Q: What does HISS give for CaH$_6$LaNa in P3?
A: The mean atomic volume is 12.7 Å3/atom.

Q: What does HISS give for HfIr$_6$Ru in P4/mmm?
A: The mean atomic volume is 14.4 Å3/atom.

Task: estimate the PET-OMat-S (machine-learned potential) result for LuSe$_4$Ta in P2/c (uniaxial strain ∥ [010]: -1%).
Answer: mean atomic volume 24.7 Å3/atom

Task: estimate the PET-MAD-S 1.6 (machine-learned potential) result for calcium hexafluoroplumbate(IV) in R-3.
Answer: mean atomic volume 17.3 Å3/atom

Q: What does PBEsol give for AsB$_5$N$_4$ in I-4m2?
A: The mean atomic volume is 7.2 Å3/atom.

Q: What does rVV10 give for BiCaF$_8$Sb in Cm?
A: The mean atomic volume is 15.6 Å3/atom.

Task: estimate the LDA result for IrNaSe$_2$ in P-3m1.
Answer: mean atomic volume 19.8 Å3/atom

Q: What does MACE-MPA-0 (machine-learned potential) give for PtCdAg2 in P4mm?
A: The mean atomic volume is 17.9 Å3/atom.

Experiment gives unstrained Ni4W (I4/m) a volume of 11.67 Å³/atom (diffraction).
Task: estimate the PET-OMAD-S (machine-learned potential) result for D1a Ni$_4$W (uniaxial strain ∥ [110]: +1.2%).
Answer: mean atomic volume 11.3 Å3/atom

Task: estimate the MACE-MPA-0 (machine-learned potential) result for AuCaPt$_2$Y$_2$ in I4mm.
Answer: mean atomic volume 22.4 Å3/atom

Q: What does SevenNet-0 (machine-learned potential) give for LuPPd in Amm2?
A: The mean atomic volume is 18.3 Å3/atom.

Task: estimate the SevenNet-0+D3(BJ) (machine-learned potential) result for ordered Cd$_{0.5}$Hg$_{0.5}$S in I-42d (biaxially strained by +1.5% in the (100) plane).
Answer: mean atomic volume 25.8 Å3/atom

Q: What does PBEsol give for Mg4SeTe3 in Cmmm?
A: The mean atomic volume is 24.4 Å3/atom.

Q: What does HSE06 give for CsO$_4$Rb$_2$Re in I-4?
A: The mean atomic volume is 22.7 Å3/atom.

Task: estimate the PBEsol result for Au$_2$HfNb$_5$ in P-4m2.
Answer: mean atomic volume 17.7 Å3/atom

Measurements on unstrained CsF3Hg (Pm-3m) find a volume of 19.09 Å³/atom (diffraction).
Q: What does PBEsol+D3(BJ) give for cubic perovskite CsF$_3$Hg in Pm-3m (biaxially strained by -3.6% in the (111) plane)?
A: The mean atomic volume is 17.9 Å3/atom.